Relaxed structures from a DFT study of interstitial Cr in InSb (F-43m)

They can include metastable forms and reference structures, such as a clean host or a free molecule. Learned potentials proposed many of the starting structures, and made any amorphous part.

A periodic cell (CrIn27Sb27, charge -1, net moment 1 μB), relaxed in HSE06:
55
Lattice="9.7811 0 -9.7811 0 9.7811 -9.7811 9.7811 9.7811 0" pbc="T T T"
Sb 14.691 14.62 -17.985
Sb 11.418 11.48 -17.878
Sb 17.888 17.921 -17.898
In 6.588 9.847 -16.289
In 9.885 13.15 -16.177
Sb 11.395 8.129 -14.689
Sb 14.67 11.353 -14.725
Sb 17.96 14.595 -14.745
Sb 14.722 17.911 -14.734
Sb 8.192 11.468 -14.647
Sb 11.538 14.837 -14.547
In 9.775 9.766 -13.051
In 13.059 12.963 -13.071
In 16.383 16.253 -13.138
In 16.291 9.789 -13.038
In 6.508 13.028 -13.018
Cr 13.174 16.566 -12.79
Sb 4.856 11.35 -11.464
Sb 14.732 14.628 -11.481
Sb 11.418 4.882 -11.417
Sb 8.141 8.12 -11.442
Sb 14.676 8.15 -11.41
Sb 11.409 11.391 -11.413
Sb 17.906 11.45 -11.409
Sb 8.146 14.658 -11.4
Sb 11.258 18.063 -11.284
In 12.939 16.24 -9.853
In 9.789 6.524 -9.796
In 6.471 9.722 -9.817
In 13.057 9.791 -9.787
In 3.268 12.993 -9.82
In 9.746 12.988 -9.795
In 6.576 3.292 -9.709
In 9.66 0.122 -9.623
Sb 4.83 8.077 -8.215
Sb 11.421 8.166 -8.168
Sb 8.127 11.334 -8.187
Sb 11.388 14.62 -8.174
Sb 8.205 4.928 -8.09
Sb 14.684 11.426 -8.141
In 13.096 6.515 -6.618
In 3.24 9.731 -6.572
In 6.51 12.977 -6.572
In 9.779 16.28 -6.556
In 3.259 3.258 -6.516
In 6.495 6.543 -6.524
In 9.778 9.766 -6.525
Sb 4.893 4.886 -4.885
Sb 8.137 8.166 -4.886
Sb 11.409 11.396 -4.899
In 3.258 6.521 -3.267
In 12.975 9.712 -3.282
In 9.79 13.031 -3.266
In 9.738 6.582 -3.192
In 6.52 6.509 -0.01

A periodic cell (CrIn27Sb27, charge +3, net moment 3 μB), relaxed in HSE06:
55
Lattice="9.7811 0 -9.7811 0 9.7811 -9.7811 9.7811 9.7811 0" pbc="T T T"
Sb 11.448 11.432 -17.897
Sb 14.677 14.66 -17.935
Sb 17.914 17.908 -17.918
In 9.784 6.536 -16.279
In 13.026 9.759 -16.278
In 16.285 13.051 -16.29
Sb 11.407 8.136 -14.656
Sb 14.685 11.378 -14.686
Sb 17.929 14.659 -14.682
Sb 14.684 17.934 -14.697
Sb 8.166 11.435 -14.611
Sb 11.447 14.677 -14.622
In 9.784 3.283 -13.029
In 6.598 6.533 -13.027
In 13.032 6.518 -13.033
In 9.782 9.756 -13.037
In 16.28 9.757 -13.028
In 13.031 12.919 -13.035
Cr 13.041 16.452 -13.003
Sb 11.406 4.89 -11.41
Sb 14.654 8.136 -11.411
Sb 8.146 8.168 -11.378
Sb 4.898 11.414 -11.38
Sb 11.377 11.378 -11.383
Sb 17.898 11.425 -11.446
Sb 8.133 14.661 -11.384
Sb 14.625 14.661 -11.447
Sb 11.359 17.939 -11.37
In 13.032 3.284 -9.789
In 9.791 6.524 -9.793
In 16.279 6.536 -9.786
In 6.529 9.804 -9.754
In 13.035 9.759 -9.789
In 9.775 13.047 -9.776
In 9.693 0.124 -9.679
In 6.555 3.26 -9.716
In 3.258 6.535 -9.684
Sb 11.375 8.168 -8.153
Sb 14.611 11.424 -8.161
Sb 8.146 4.941 -8.136
Sb 4.905 8.171 -8.134
Sb 8.14 11.438 -8.139
Sb 11.383 14.66 -8.136
In 6.59 0.125 -6.576
In 13.031 6.538 -6.603
In 3.245 3.282 -6.491
In 9.743 3.271 -6.54
In 6.492 6.524 -6.49
In 9.755 9.8 -6.529
Sb 4.874 4.888 -4.876
Sb 8.135 8.167 -4.904
Sb 11.377 11.411 -4.897
In 9.69 6.533 -3.254
In 3.25 0.084 -3.246
In 6.495 3.285 -3.245

A periodic cell (CrIn27Sb27, charge +4, net moment 4 μB), relaxed in HSE06:
55
Lattice="9.7811 0 -9.7811 0 9.7811 -9.7811 9.7811 9.7811 0" pbc="T T T"
Sb 11.448 11.427 -17.905
Sb 14.679 14.652 -17.934
Sb 17.919 17.901 -17.923
In 9.781 6.541 -16.282
In 13.025 9.775 -16.277
In 16.291 13.053 -16.294
Sb 11.402 8.134 -14.659
Sb 14.678 11.382 -14.681
Sb 17.93 14.652 -14.684
Sb 14.693 17.932 -14.701
Sb 8.159 11.429 -14.613
Sb 11.426 14.673 -14.635
In 9.786 3.288 -13.036
In 6.603 6.534 -13.025
In 13.028 6.534 -13.035
In 9.785 9.776 -13.035
In 16.274 9.773 -13.029
In 13.032 12.956 -13.035
Cr 13.055 16.432 -13.004
Sb 11.405 4.885 -11.411
Sb 14.654 8.131 -11.408
Sb 8.148 8.166 -11.38
Sb 4.893 11.408 -11.386
Sb 11.385 11.384 -11.386
Sb 17.905 11.418 -11.448
Sb 8.129 14.652 -11.381
Sb 14.641 14.656 -11.424
Sb 11.359 17.932 -11.37
In 13.035 3.293 -9.791
In 9.79 6.535 -9.795
In 16.279 6.541 -9.783
In 6.52 9.813 -9.759
In 13.034 9.774 -9.787
In 9.773 13.054 -9.774
In 9.694 0.119 -9.681
In 6.569 3.245 -9.705
In 3.255 6.537 -9.677
Sb 11.378 8.161 -8.153
Sb 14.612 11.415 -8.151
Sb 8.145 4.939 -8.136
Sb 4.902 8.165 -8.13
Sb 8.143 11.419 -8.14
Sb 11.381 14.652 -8.132
In 6.599 0.118 -6.583
In 9.734 3.262 -6.55
In 13.031 6.54 -6.601
In 3.244 3.289 -6.491
In 6.488 6.533 -6.49
In 9.76 9.805 -6.521
Sb 4.87 4.884 -4.873
Sb 8.129 8.16 -4.901
Sb 11.383 11.405 -4.897
In 9.682 6.537 -3.252
In 3.25 0.077 -3.249
In 6.492 3.292 -3.243

A periodic cell (CrIn27Sb27, charge -1, net moment 5 μB), relaxed in HSE06:
55
Lattice="9.7811 0 -9.7811 0 9.7811 -9.7811 9.7811 9.7811 0" pbc="T T T"
Sb 11.43 11.433 -17.929
Sb 14.689 14.673 -17.943
Sb 17.941 17.939 -17.923
Sb 11.412 8.153 -14.67
Sb 8.156 11.431 -14.652
Sb 14.676 11.409 -14.686
Sb 11.405 14.684 -14.678
Sb 17.938 14.652 -14.69
Sb 14.721 17.957 -14.717
In 13.04 13.011 -13.051
In 16.314 16.279 -13.06
In 13.045 6.53 -13.038
In 9.774 9.777 -13.048
In 16.291 9.793 -13.042
Cr 13.088 16.343 -12.987
In 13.031 19.512 -13.047
Sb 11.423 4.895 -11.41
Sb 8.148 8.142 -11.42
Sb 14.681 8.165 -11.405
Sb 4.881 11.383 -11.421
Sb 11.407 11.411 -11.409
Sb 17.938 11.428 -11.42
Sb 14.723 14.62 -11.369
Sb 8.139 14.67 -11.396
Sb 11.361 17.956 -11.36
In 9.794 6.534 -9.791
In 16.305 6.534 -9.78
In 6.506 9.755 -9.792
In 13.047 9.793 -9.79
In 3.274 13.036 -9.795
In 9.758 13.018 -9.792
In 13.021 16.267 -9.78
In 9.727 0.046 -9.733
In 6.583 3.225 -9.721
Sb 4.873 8.136 -8.161
Sb 11.422 8.173 -8.154
Sb 8.143 11.389 -8.159
Sb 8.171 4.939 -8.13
Sb 14.667 11.428 -8.143
Sb 11.393 14.646 -8.15
In 6.571 0.044 -6.571
In 13.045 6.519 -6.561
In 9.765 3.244 -6.536
In 3.253 3.257 -6.508
In 6.504 6.534 -6.512
In 3.25 9.775 -6.533
In 9.772 9.774 -6.528
In 6.516 13.024 -6.544
In 9.782 16.301 -6.525
Sb 4.889 4.893 -4.881
Sb 8.144 8.17 -4.884
Sb 11.416 11.389 -4.884
In 0.013 3.261 -3.266
In 9.738 6.519 -3.258
In 6.505 3.254 -3.25

A periodic cell (CrIn27Sb27, charge +3, net moment 5 μB), relaxed in HSE06:
55
Lattice="9.7811 0 -9.7811 0 9.7811 -9.7811 9.7811 9.7811 0" pbc="T T T"
Sb 11.442 11.43 -17.896
Sb 14.677 14.656 -17.93
Sb 17.919 17.908 -17.919
In 9.779 6.533 -16.283
In 13.031 9.769 -16.282
In 16.292 13.048 -16.295
Sb 11.403 8.134 -14.659
Sb 14.679 11.38 -14.679
Sb 17.925 14.653 -14.677
Sb 14.699 17.964 -14.704
Sb 8.162 11.429 -14.62
Sb 11.421 14.655 -14.645
In 9.78 3.284 -13.034
In 6.56 6.54 -13.05
In 13.03 6.528 -13.032
In 9.777 9.768 -13.033
In 16.285 9.769 -13.03
In 13.032 12.957 -13.032
Cr 13.047 16.438 -13.002
Sb 11.403 4.885 -11.408
Sb 8.139 8.149 -11.39
Sb 14.657 8.134 -11.407
Sb 4.897 11.413 -11.384
Sb 11.384 11.379 -11.388
Sb 17.899 11.425 -11.437
Sb 14.65 14.64 -11.412
Sb 8.138 14.657 -11.388
Sb 11.354 17.969 -11.357
In 13.035 3.289 -9.783
In 9.785 6.533 -9.787
In 16.285 6.536 -9.781
In 6.521 9.797 -9.762
In 13.032 9.769 -9.781
In 9.771 13.047 -9.773
In 9.697 0.132 -9.688
In 6.546 3.263 -9.729
In 3.232 6.543 -9.719
Sb 14.619 11.424 -8.161
Sb 8.144 4.924 -8.137
Sb 11.389 8.149 -8.145
Sb 4.892 8.151 -8.14
Sb 8.142 11.412 -8.142
Sb 11.386 14.654 -8.138
In 6.582 0.129 -6.578
In 13.05 6.541 -6.565
In 3.244 3.287 -6.498
In 9.744 3.27 -6.536
In 6.496 6.534 -6.496
In 9.763 9.794 -6.521
Sb 4.875 4.886 -4.877
Sb 8.14 8.15 -4.893
Sb 11.382 11.41 -4.897
In 3.249 0.088 -3.248
In 6.498 3.29 -3.244
In 9.723 6.542 -3.233

A periodic cell (CrIn27Sb27, charge +2, net moment 4 μB), relaxed in DD-RSH-CAM:
55
Lattice="9.7811 0 -9.7811 0 9.7811 -9.7811 9.7811 9.7811 0" pbc="T T T"
Sb 11.446 11.439 -17.888
Sb 14.68 14.662 -17.924
Sb 17.92 17.925 -17.922
In 9.77 6.527 -16.289
In 16.285 13.029 -16.291
Sb 11.401 8.13 -14.661
Sb 14.677 11.367 -14.68
Sb 17.918 14.655 -14.682
Sb 14.708 17.994 -14.715
Sb 8.175 11.441 -14.615
Sb 11.43 14.659 -14.635
In 6.551 6.535 -13.058
In 9.776 3.286 -13.032
In 13.031 6.516 -13.031
In 9.775 9.747 -13.034
In 13.03 12.925 -13.03
Cr 13.061 16.466 -13.002
Sb 11.403 4.891 -11.404
Sb 8.133 8.146 -11.392
Sb 14.659 8.134 -11.405
Sb 4.899 11.422 -11.38
Sb 11.381 11.367 -11.384
Sb 17.891 11.435 -11.44
Sb 14.644 14.637 -11.416
Sb 8.138 14.659 -11.384
Sb 11.345 17.991 -11.356
In 13.036 3.287 -9.778
In 9.783 6.526 -9.785
In 16.29 6.53 -9.776
In 6.521 9.786 -9.762
In 13.036 9.752 -9.775
In 9.771 13.029 -9.775
In 9.7 0.146 -9.69
In 6.544 3.273 -9.732
In 3.222 6.538 -9.728
Sb 14.619 11.434 -8.167
Sb 8.147 4.929 -8.134
Sb 4.891 8.148 -8.148
Sb 11.388 8.151 -8.14
Sb 8.139 11.415 -8.141
Sb 11.379 14.657 -8.144
In 6.592 0.149 -6.581
In 13.056 6.54 -6.559
In 3.244 3.288 -6.502
In 9.756 3.28 -6.527
In 6.497 6.526 -6.498
In 3.247 9.746 -6.507
In 9.761 9.786 -6.521
Sb 4.876 4.891 -4.878
Sb 8.143 8.15 -4.893
Sb 11.377 11.423 -4.902
In 3.248 0.1 -3.25
In 6.5 3.285 -3.245
In 9.723 6.534 -3.229
In 6.508 9.752 -3.246

A periodic cell (CrIn27Sb27, charge +1, net moment 5 μB), relaxed in DD-RSH-CAM:
55
Lattice="9.7811 0 -9.7811 0 9.7811 -9.7811 9.7811 9.7811 0" pbc="T T T"
Sb 11.432 11.427 -17.912
Sb 14.679 14.671 -17.922
Sb 17.915 17.934 -17.92
In 9.773 6.533 -16.292
In 13.031 9.771 -16.278
In 16.297 13.036 -16.292
Sb 11.404 8.145 -14.659
Sb 14.671 11.404 -14.668
Sb 11.375 14.639 -14.691
Sb 17.922 14.674 -14.678
Sb 14.701 17.986 -14.7
Sb 8.148 11.423 -14.627
In 9.776 3.28 -13.04
In 6.549 6.533 -13.039
In 13.031 6.516 -13.03
In 9.784 9.769 -13.03
In 16.282 9.764 -13.032
In 13.033 13 -13.031
Cr 13.011 16.369 -13.03
Sb 11.402 4.892 -11.403
Sb 14.658 8.144 -11.405
Sb 8.145 8.163 -11.391
Sb 4.894 11.426 -11.389
Sb 11.395 11.405 -11.393
Sb 17.904 11.43 -11.437
Sb 8.148 14.674 -11.385
Sb 14.682 14.655 -11.382
Sb 11.358 17.998 -11.352
In 13.041 3.281 -9.776
In 9.788 6.53 -9.781
In 16.291 6.53 -9.775
In 6.516 9.79 -9.767
In 13.032 9.768 -9.781
In 9.772 13.036 -9.764
In 9.707 0.093 -9.713
In 6.552 3.236 -9.726
In 3.246 6.538 -9.735
Sb 14.624 11.43 -8.153
Sb 8.137 4.934 -8.143
Sb 4.89 8.165 -8.135
Sb 11.398 8.159 -8.139
Sb 8.144 11.414 -8.139
Sb 11.388 14.677 -8.142
In 6.556 0.088 -6.563
In 9.714 3.228 -6.562
In 3.242 3.287 -6.502
In 6.501 6.534 -6.492
In 13.043 6.524 -6.54
In 9.771 9.786 -6.514
Sb 4.881 4.895 -4.876
Sb 8.147 8.159 -4.883
Sb 11.389 11.426 -4.893
In 3.25 0.057 -3.248
In 6.51 3.284 -3.238
In 9.751 6.529 -3.238

A periodic cell (CrIn27Sb27, net moment 4 μB), relaxed in DD-RSH-CAM with forces of up to 0.11 eV/Å left:
55
Lattice="9.7811 0 -9.7811 0 9.7811 -9.7811 9.7811 9.7811 0" pbc="T T T"
Sb 11.425 11.414 -17.924
Sb 14.678 14.691 -17.91
Sb 17.954 17.947 -17.925
In 9.801 13.037 -16.292
In 16.308 19.547 -16.3
Cr 14.575 14.683 -14.81
Sb 11.421 8.137 -14.672
Sb 8.15 11.418 -14.671
Sb 14.684 11.428 -14.662
Sb 11.447 14.689 -14.666
Sb 17.907 14.662 -14.679
Sb 14.646 17.906 -14.696
In 9.778 9.77 -13.08
In 6.555 6.567 -12.995
In 6.533 13.048 -13.036
In 12.97 12.958 -12.962
In 19.55 13.036 -13.041
In 9.807 16.304 -13.014
In 13.039 19.547 -13.036
Sb 11.423 4.88 -11.418
Sb 14.692 8.139 -11.404
Sb 8.173 8.177 -11.39
Sb 4.893 11.42 -11.42
Sb 11.371 11.355 -11.366
Sb 17.934 11.416 -11.402
Sb 8.166 14.669 -11.402
Sb 14.667 14.666 -11.413
Sb 11.423 17.944 -11.385
In 9.786 0.017 -9.778
In 6.523 3.253 -9.776
In 9.757 6.464 -9.805
In 6.476 9.766 -9.79
In 13.099 9.792 -9.789
In 3.268 13.039 -9.773
In 9.794 13.059 -9.773
In 6.551 16.307 -9.767
In 13.035 16.294 -9.772
Sb 11.313 8.243 -8.25
Sb 8.201 11.347 -8.205
Sb 8.152 4.88 -8.131
Sb 4.893 8.138 -8.134
Sb 14.684 11.419 -8.127
Sb 11.422 14.668 -8.129
In 12.9 6.637 -6.665
In 6.597 12.944 -6.615
In 3.269 3.263 -6.506
In 6.534 6.523 -6.508
In 3.262 9.779 -6.516
In 9.773 9.791 -6.464
In 9.771 16.294 -6.522
Sb 4.903 4.896 -4.879
Sb 8.163 8.138 -4.865
Sb 11.427 11.421 -4.874
In 3.269 6.522 -3.253
In 6.531 9.778 -3.25

A periodic cell (CrIn27Sb27, charge +4, net moment 2 μB), relaxed in DD-RSH-CAM:
55
Lattice="9.7811 0 -9.7811 0 9.7811 -9.7811 9.7811 9.7811 0" pbc="T T T"
Sb 11.452 11.432 -17.902
Sb 14.681 14.657 -17.933
Sb 17.918 17.911 -17.922
In 9.78 6.53 -16.281
In 13.028 9.772 -16.275
In 16.289 13.05 -16.291
Sb 11.398 8.137 -14.662
Sb 14.677 11.385 -14.677
Sb 11.407 14.657 -14.658
Sb 17.929 14.655 -14.682
Sb 14.675 17.954 -14.683
Sb 8.157 11.432 -14.61
In 9.785 3.283 -13.034
In 6.597 6.535 -13.04
In 13.027 6.534 -13.036
In 9.781 9.771 -13.033
In 16.277 9.767 -13.03
In 13.03 12.955 -13.031
Cr 13.049 16.401 -13.012
Sb 11.405 4.889 -11.413
Sb 14.658 8.131 -11.407
Sb 8.146 8.161 -11.384
Sb 4.909 11.426 -11.369
Sb 11.384 11.384 -11.386
Sb 17.904 11.421 -11.45
Sb 14.659 14.646 -11.401
Sb 8.131 14.655 -11.383
Sb 11.378 17.953 -11.385
In 13.033 3.293 -9.786
In 9.787 6.528 -9.792
In 16.283 6.533 -9.782
In 6.526 9.801 -9.754
In 13.034 9.768 -9.788
In 9.774 13.051 -9.772
In 9.697 0.124 -9.682
In 6.565 3.232 -9.713
In 3.244 6.54 -9.678
Sb 11.383 8.157 -8.154
Sb 14.61 11.422 -8.158
Sb 8.142 4.933 -8.139
Sb 4.9 8.163 -8.128
Sb 8.144 11.421 -8.139
Sb 11.382 14.657 -8.132
In 6.594 0.126 -6.584
In 9.729 3.245 -6.553
In 13.042 6.538 -6.598
In 3.248 3.286 -6.495
In 6.491 6.525 -6.491
In 9.757 9.793 -6.524
Sb 4.87 4.888 -4.875
Sb 8.131 8.155 -4.898
Sb 11.371 11.421 -4.912
In 3.253 0.127 -3.245
In 6.493 3.291 -3.244
In 9.687 6.535 -3.241

A periodic cell (CrIn27Sb27, charge -2, net moment 4 μB), relaxed in DD-RSH-CAM:
55
Lattice="9.7811 0 -9.7811 0 9.7811 -9.7811 9.7811 9.7811 0" pbc="T T T"
Sb 14.827 14.526 -17.986
Sb 11.464 11.431 -17.874
Sb 17.955 17.964 -17.905
In 13.266 16.265 -16.449
In 9.829 6.551 -16.261
In 10.243 13.099 -15.847
Sb 14.565 11.579 -14.652
Sb 17.97 14.66 -14.666
Sb 14.799 17.925 -14.691
Sb 11.442 8.216 -14.642
Sb 8.207 11.438 -14.628
In 12.34 13.276 -13.738
Cr 12.678 16.177 -13.386
In 16.138 9.918 -13.052
In 6.492 12.952 -13.005
In 16.281 16.193 -12.956
In 13.05 19.469 -13.032
In 9.755 9.768 -12.931
In 9.632 16.263 -12.811
Sb 14.439 14.445 -11.651
Sb 11.416 11.574 -11.522
Sb 11.449 4.847 -11.39
Sb 14.665 8.166 -11.419
Sb 4.937 11.259 -11.369
Sb 17.857 11.471 -11.397
Sb 8.195 8.016 -11.345
Sb 8.084 14.53 -11.255
Sb 11.39 17.928 -11.281
In 13.03 9.922 -9.952
In 6.526 3.477 -9.777
In 16.314 6.566 -9.759
In 3.304 12.949 -9.807
In 13.135 16.199 -9.809
In 9.747 0.137 -9.726
In 6.607 9.68 -9.697
In 9.801 12.91 -9.665
In 9.837 6.429 -9.646
Sb 11.597 8.197 -8.283
Sb 14.686 11.47 -8.23
Sb 4.959 8.02 -8.106
Sb 11.418 14.662 -8.126
Sb 8.326 4.698 -7.975
Sb 8.301 11.199 -8.001
In 6.569 0.133 -6.551
In 6.659 6.433 -6.465
In 3.381 9.771 -6.536
In 6.642 12.905 -6.492
In 13.058 13.007 -6.509
In 9.943 9.45 -6.369
Sb 10.644 6.225 -5.654
Sb 4.909 4.853 -4.858
Sb 11.437 11.344 -4.871
Sb 8.03 8.201 -4.711
In 3.257 6.509 -3.261
In 9.801 13.002 -3.245

A periodic cell (CrIn27Sb27, charge -4, net moment 4 μB), relaxed in DD-RSH-CAM with forces of up to 0.10 eV/Å left:
55
Lattice="9.7811 0 -9.7811 0 9.7811 -9.7811 9.7811 9.7811 0" pbc="T T T"
Sb 14.761 14.477 -17.991
Sb 11.406 11.459 -17.859
Sb 17.927 17.91 -17.916
In 13.286 16.344 -16.466
In 10.298 13.242 -15.794
Sb 11.42 8.173 -14.665
Sb 8.228 11.462 -14.688
Sb 14.48 11.595 -14.682
Sb 17.95 14.594 -14.681
Sb 14.896 17.904 -14.698
In 12.37 13.426 -13.712
Cr 12.75 16.304 -13.3
In 12.968 19.319 -13.131
In 9.724 9.757 -12.974
In 16.049 10.003 -12.997
In 6.468 12.874 -13.024
In 16.289 16.138 -12.957
In 9.603 16.399 -12.761
Sb 11.406 11.59 -11.598
Sb 14.464 14.401 -11.617
Sb 11.439 4.814 -11.395
Sb 14.664 8.14 -11.413
Sb 4.881 11.155 -11.442
Sb 8.199 7.994 -11.349
Sb 17.837 11.5 -11.342
Sb 8.086 14.501 -11.317
Sb 11.385 17.953 -11.168
In 13.091 10.004 -10.017
In 3.288 12.858 -9.85
In 13.124 16.163 -9.81
In 6.512 16.257 -9.77
In 9.701 0.126 -9.679
In 6.597 3.567 -9.71
In 6.598 9.681 -9.713
In 9.765 12.86 -9.696
In 9.89 6.457 -9.635
Sb 11.669 8.274 -8.375
Sb 14.75 11.501 -8.239
Sb 4.964 7.997 -8.107
Sb 11.402 14.614 -8.147
Sb 8.343 11.113 -7.974
Sb 8.404 4.753 -7.899
In 6.595 0.111 -6.566
In 3.333 9.75 -6.581
In 0.018 6.495 -6.5
In 6.617 12.843 -6.539
In 13.063 12.988 -6.533
In 6.682 6.467 -6.407
In 10.043 9.318 -6.286
Sb 10.706 6.471 -5.568
Sb 4.912 4.831 -4.864
Sb 11.448 11.347 -4.878
Sb 7.94 8.309 -4.649
In 3.247 6.483 -3.268
In 9.784 12.96 -3.248

A periodic cell (CrIn27Sb27, charge -3, net moment 3 μB), relaxed in DD-RSH-CAM with forces of up to 0.11 eV/Å left:
55
Lattice="9.7811 0 -9.7811 0 9.7811 -9.7811 9.7811 9.7811 0" pbc="T T T"
Sb 14.824 14.486 -18.004
Sb 11.433 11.415 -17.898
Sb 17.932 17.949 -17.903
In 13.269 16.252 -16.496
In 9.819 6.547 -16.27
In 10.238 13.119 -15.884
Sb 8.2 11.45 -14.669
Sb 14.544 11.586 -14.663
Sb 17.977 14.643 -14.675
Sb 14.827 17.902 -14.717
Sb 11.437 8.212 -14.647
In 12.331 13.318 -13.77
Cr 12.682 16.2 -13.352
In 13.049 19.402 -13.065
In 9.738 9.779 -12.959
In 16.112 9.934 -13.042
In 6.507 12.944 -13.001
In 16.287 16.18 -12.974
In 9.697 16.255 -12.743
Sb 14.445 14.442 -11.653
Sb 11.374 11.62 -11.556
Sb 11.449 4.83 -11.395
Sb 8.194 8.017 -11.361
Sb 14.633 8.185 -11.41
Sb 4.938 11.221 -11.403
Sb 17.837 11.503 -11.389
Sb 8.077 14.534 -11.233
Sb 11.435 17.965 -11.205
In 13.011 9.99 -9.985
In 6.535 3.519 -9.76
In 16.276 6.563 -9.763
In 3.301 12.902 -9.833
In 13.154 16.189 -9.788
In 9.685 0.113 -9.741
In 9.863 6.455 -9.662
In 6.615 9.683 -9.698
In 9.774 12.903 -9.639
Sb 11.627 8.23 -8.312
Sb 14.689 11.503 -8.237
Sb 4.982 8.018 -8.088
Sb 11.42 14.657 -8.119
Sb 8.341 4.758 -7.964
Sb 8.327 11.155 -7.965
In 6.544 0.121 -6.577
In 3.366 9.772 -6.553
In 6.647 12.882 -6.5
In 13.048 13.001 -6.498
In 6.68 6.466 -6.408
In 9.967 9.375 -6.331
Sb 10.677 6.251 -5.619
Sb 11.448 11.321 -4.864
Sb 4.913 4.848 -4.848
Sb 8.05 8.204 -4.619
In 3.252 6.502 -3.261
In 9.803 12.979 -3.257

A periodic cell (CrIn27Sb27, charge -3, net moment 5 μB), relaxed in DD-RSH-CAM:
55
Lattice="9.7811 0 -9.7811 0 9.7811 -9.7811 9.7811 9.7811 0" pbc="T T T"
In 16.319 16.308 -19.542
Sb 14.79 14.516 -17.987
Sb 11.439 11.454 -17.873
Sb 17.948 17.952 -17.911
In 13.26 16.333 -16.466
In 9.82 6.534 -16.266
In 10.291 13.211 -15.808
Sb 11.429 8.215 -14.653
Sb 8.214 11.462 -14.665
Sb 14.51 11.605 -14.661
Sb 17.958 14.633 -14.669
Sb 14.825 17.902 -14.682
In 12.338 13.404 -13.727
Cr 12.697 16.257 -13.371
In 16.083 9.963 -13.027
In 6.483 12.921 -13.015
In 13.042 19.407 -13.038
In 9.721 9.771 -12.948
In 16.269 16.157 -12.936
In 9.633 16.333 -12.824
Sb 14.433 14.392 -11.652
Sb 11.401 11.597 -11.572
Sb 11.439 4.832 -11.403
Sb 14.665 8.158 -11.41
Sb 4.937 11.223 -11.378
Sb 17.856 11.458 -11.372
Sb 8.192 7.998 -11.338
Sb 8.097 14.526 -11.297
Sb 11.406 17.903 -11.245
In 13.054 9.975 -9.999
In 6.55 3.495 -9.758
In 3.296 12.914 -9.83
In 13.159 16.161 -9.81
In 9.766 0.127 -9.71
In 6.625 9.682 -9.68
In 9.779 12.889 -9.671
In 9.834 6.401 -9.631
Sb 11.61 8.231 -8.384
Sb 14.709 11.467 -8.229
Sb 4.972 8.001 -8.104
Sb 11.417 14.637 -8.13
Sb 8.344 11.149 -7.956
Sb 8.361 4.649 -7.935
In 3.366 9.772 -6.568
In 6.582 0.128 -6.534
In 6.676 6.406 -6.457
In 6.629 12.881 -6.513
In 13.059 12.983 -6.507
In 10.023 9.327 -6.295
Sb 10.662 6.447 -5.647
Sb 4.897 4.841 -4.857
Sb 11.444 11.316 -4.863
Sb 7.937 8.238 -4.694
In 3.248 6.513 -3.263
In 9.793 12.973 -3.246

A periodic cell (CrIn27Sb27, charge -1, net moment 1 μB), relaxed in DD-RSH-CAM with forces of up to 0.11 eV/Å left:
55
Lattice="9.7811 0 -9.7811 0 9.7811 -9.7811 9.7811 9.7811 0" pbc="T T T"
Sb 14.686 14.561 -18.015
Sb 11.407 11.473 -17.864
Sb 17.854 17.901 -17.856
In 9.75 6.513 -16.26
In 9.861 13.158 -16.195
Sb 14.805 17.832 -14.807
Sb 11.4 8.154 -14.668
Sb 14.659 11.357 -14.711
Sb 17.986 14.522 -14.736
Sb 8.193 11.482 -14.628
Sb 11.518 14.84 -14.555
In 6.707 6.449 -13.149
In 13.092 13.016 -13.051
In 13.097 19.504 -13.128
In 13.043 6.529 -13.042
In 9.809 9.808 -13.025
In 16.299 9.791 -13.041
In 6.523 13.073 -13.009
Cr 13.18 16.558 -12.822
Sb 4.895 11.358 -11.472
Sb 14.779 14.687 -11.464
Sb 11.421 4.882 -11.42
Sb 8.171 8.141 -11.441
Sb 14.674 8.162 -11.405
Sb 17.928 11.42 -11.395
Sb 11.426 11.451 -11.395
Sb 8.149 14.679 -11.36
Sb 11.252 18.188 -11.353
In 12.764 16.195 -9.9
In 9.8 6.528 -9.79
In 16.271 6.509 -9.772
In 6.442 9.677 -9.812
In 13.051 9.806 -9.79
In 3.242 12.954 -9.848
In 9.722 12.982 -9.754
In 6.601 3.292 -9.737
In 9.644 0.095 -9.581
Sb 4.741 8.029 -8.274
Sb 11.436 8.168 -8.165
Sb 8.113 11.28 -8.184
Sb 14.666 11.469 -8.159
Sb 8.189 4.953 -8.092
Sb 11.313 14.635 -8.108
In 13.097 6.462 -6.664
In 6.454 6.579 -6.553
In 3.254 9.726 -6.575
In 6.51 12.945 -6.579
In 6.586 0.13 -6.536
In 3.238 3.281 -6.511
In 9.778 9.741 -6.506
Sb 4.89 4.9 -4.889
Sb 8.121 8.142 -4.885
Sb 11.44 11.366 -4.903
In 0.05 3.198 -3.245
In 9.742 6.592 -3.151

A periodic cell (CrIn27Sb27, charge +3, net moment 3 μB), relaxed in DD-RSH-CAM:
55
Lattice="9.7811 0 -9.7811 0 9.7811 -9.7811 9.7811 9.7811 0" pbc="T T T"
Sb 11.447 11.429 -17.902
Sb 14.679 14.658 -17.936
Sb 17.916 17.906 -17.919
In 9.781 6.537 -16.284
In 13.026 9.764 -16.276
In 16.287 13.05 -16.291
Sb 11.406 8.133 -14.657
Sb 14.68 11.383 -14.681
Sb 17.933 14.656 -14.685
Sb 14.702 17.948 -14.709
Sb 8.159 11.43 -14.614
Sb 11.416 14.668 -14.65
In 9.783 3.284 -13.035
In 6.606 6.527 -13.027
In 13.032 6.519 -13.034
In 9.785 9.763 -13.037
In 16.279 9.764 -13.027
In 13.03 12.943 -13.035
Cr 13.048 16.446 -13.001
Sb 11.406 4.886 -11.411
Sb 14.655 8.134 -11.41
Sb 8.149 8.17 -11.378
Sb 4.896 11.415 -11.385
Sb 11.382 11.384 -11.386
Sb 17.903 11.424 -11.443
Sb 8.13 14.658 -11.382
Sb 14.649 14.656 -11.416
Sb 11.349 17.949 -11.357
In 13.035 3.285 -9.788
In 9.792 6.527 -9.795
In 16.282 6.537 -9.783
In 6.524 9.808 -9.758
In 13.036 9.765 -9.789
In 9.775 13.049 -9.775
In 9.687 0.117 -9.676
In 6.565 3.245 -9.707
In 3.257 6.531 -9.674
Sb 11.377 8.169 -8.155
Sb 14.612 11.421 -8.154
Sb 8.144 4.944 -8.137
Sb 4.905 8.171 -8.129
Sb 8.142 11.431 -8.14
Sb 11.38 14.657 -8.131
In 6.596 0.118 -6.585
In 9.729 3.255 -6.553
In 13.03 6.536 -6.604
In 3.243 3.285 -6.494
In 6.489 6.527 -6.488
In 9.76 9.804 -6.523
Sb 4.873 4.885 -4.875
Sb 8.131 8.167 -4.904
Sb 11.382 11.416 -4.897
In 9.683 6.531 -3.253
In 3.247 0.084 -3.248
In 6.495 3.287 -3.243
